With r²SCAN+SOC, we obtain for the (101) facet of MoPt (P4/mmm) (film thickness 6.8 Å) an electronic DOS in a window of about ±0.2 eV centered on the Fermi energy of 1.068 states/eV per atom.
With r2SCAN, we obtain for the (110) facet of TiMoN (I4_1md) (film thickness 4.4 Å) an electronic DOS in a window of about ±0.2 eV centered on the Fermi energy of 0.886 states/eV per atom.
Calculations on Sb_Se (site 2 of 4) in Mo2CrS2Se4 (P3m1) (on 1 of 16 sublattice sites) with rVV10 (remark: doubtful) yield a ΔE_sub of 1.71 eV.
Calculations on P substituting for C in HfRu3C (Pm-3m) (1 in 8) with PET-MAD-S 1.6 (machine-learned potential) yield a ΔE_sub of 0.66 eV.
With LDA, we obtain for a nanosheet of Sb2SSe2 (R-3m) (1 monolayer) a calculated bandgap energy of 0.57 eV. Experimentally, Sb2SSe2 (alloy, Pnma) has a band gap of 1.25 eV (nanostructure, optical absorption).
With PBEsol, we obtain for Y3Sc2InN6 (P2/m) a calculated widest DOS gap near the Fermi level E_F of 0.344 eV and a calculated energy gap between occupied and unoccupied states of 0.344 eV.
Calculations on the (0001) facet of Hf3ZrIn3 (P6_3/m) (film thickness 5.0 Å) with r2SCAN yield an electronic DOS in a window of about ±0.2 eV centered on the Fermi energy of 0.953 states/eV per atom.
With r2SCAN, we obtain for V_Fe (q = 0) in monoclinic trisodium hexafluoroferrate (40 atoms per supercell) a total magnetic moment per cell of 12 μ_B and a max. atomic spin moment m_s of 3.306 μ_B.
With r²SCAN+rVV10, we obtain for Pt_Sc (q = 0) (14-fold site) in Sc4Pt2PdAg (R-3m) (supercell size: 32 atoms, reference: pure elements) a defect formation enthalpy ΔH_f of 0.31 eV.
With PET-OMAD-S (machine-learned potential), we obtain for La2AgGa2 (P4/mbm) a volume of 23.6 A^3/atom.
Calculations on Y4InSe3 (I4/mmm) with HSE06 (remark: doubtful: it includes the strain energy of another functional's geometry) yield an E_form of -1.65 eV per atom.
Calculations on TiCoNi2Al2 (Cmmm) with r2SCAN yield a volume of 12.1 A^3/atom.
Calculations on Sn_Ga in YPd5Ga (P4/mmm) (on 1 of 4 sublattice sites) with r²SCAN+SOC yield an electronic DOS in a window of about ±0.4 eV centered on the Fermi energy of 0.313 states/eV per atom.
With HSE06, we obtain for Ca4YSe5 (I4/m) (remark: doubtful: it includes the strain energy of another functional's geometry) an E_form of -2.14 eV per atom.
With r2SCAN, we obtain for the (110) surface of NbNi2Al3 (P4/mmm) (6.0 Å film) an average nearest-neighbour interatomic distance of 2.493 Å, a separation of the film's two opposite outermost atomic planes of 4.310 Å and a shortest interatomic distance d_min of 2.378 Å.
Calculations on a nanosheet of MoSeTe (Imm2) (1 monolayer) with r²SCAN+rVV10+SOC yield an E_vac − E_CBM of 3.98 eV.
Calculations on Nb_Pt (site 3 of 3) in Pt3Al (P4/mbm) (on 1 of 24 sublattice sites) with PBEsol yield an electronic DOS in a window of about ±0.4 eV centered on the Fermi energy of 0.446 states/eV per atom.
Calculations on Te_Se (q = 0) in a sheet of In2TeSe (36 atoms per supercell) with HSE06 (remark: doubtful) yield an E_vac − E_CBM of 4.12 eV.
Calculations on Na_i (q = 0) in NaTi5Se8 (C2/m) (28 atoms per supercell) with HSE06 yield an electronic DOS in a window of about ±0.4 eV centered on the Fermi energy of 0.398 states/eV per atom.
Calculations on the (010) surface of Ca2ScBiO6 (P21/c) (5.8 Å film) with HSE06 yield an ionisation energy of 6.64 eV.
With HSE06, we obtain for Sr2GeTe4 (Ama2) a calculated widest DOS gap near the Fermi level E_F of 1.333 eV and a calculated energy gap between occupied and unoccupied states of 1.333 eV.
Calculations on Mn_Fe in Ni3Fe (P6_3/mmc) (on 1 of 6 sublattice sites) with r2SCAN yield a ΔE_sub of -0.37 eV.
Calculations on NbMo11Al4 (I-42m) with vdW-DF3-opt1 yield an electronic DOS in a window of about ±0.4 eV centered on the Fermi energy of 0.425 states/eV per atom.
With MACE-MPA-0 (machine-learned potential), we obtain for Ni2Sn3 (R-3c) an E_form of -0.17 eV per atom.
With MEAM (force field), we obtain for Mn5FeCo6 (Cmmm) a volume of 11.4 A^3/atom.
Calculations on Y_Np in NpIn3 (Pm-3m) (on 1 of 8 sublattice sites) with r2SCAN (remark: doubtful: the moment doesn't fit the electron count, so bands are partly filled on this k-mesh) yield a total magnetic moment per cell of 5.253 μ_B and a max. atomic spin moment m_s of 4.049 μ_B.
With OFR2, we obtain for Cd_Mn in MnNi3 (P6_3/mmc) (on 1 of 6 sublattice sites) (remark: doubtful: it includes the strain energy of another functional's geometry) a ΔE_sub of 1.12 eV.
With HSE12s, we obtain for Cd_Zn (site 1 of 4) in MgZn7O8 (C2/m) (on 1 of 21 sublattice sites) a calculated widest DOS gap near the Fermi level E_F of 3.281 eV and a calculated energy gap between occupied and unoccupied states of 3.281 eV.
With HSE06, we obtain for Ir_Hf (q = 0) in ScHfIrRh (F-43m) (32 atoms per supercell) an electronic DOS in a window of about ±0.4 eV centered on the Fermi energy of 0.438 states/eV per atom.
With PBE0-1/3, we obtain for P_Sb (site 1 of 5) in InGa5AsSb5 (P3m1) (on 1 of 20 sublattice sites) a calculated widest DOS gap near the Fermi level E_F of 1.077 eV and a calculated energy gap between occupied and unoccupied states of 1.077 eV.
With r2SCAN, we obtain for As_Ge (site 2 of 3) in SiGe (C2) (on 1 of 15 sublattice sites) a lattice parameter along the a axis of 12.37 Å, a unit-cell edge length b of 5.542 Å, a unit-cell edge length c of 8.777 Å, a ⟨d⟩ from the doped site to its 4 NNs of 2.481 Å and a relative change in volume per atom of -0.122 %.
Calculations on the (0001) facet of IrPd3As8 (R-3) (film thickness 3.5 Å) with r²SCAN+SOC (remark: doubtful: the cells may differ in a second way, such as a distortion that only some of them made, so their differences needn't come from the stated change) yield a WF of 4.90 eV.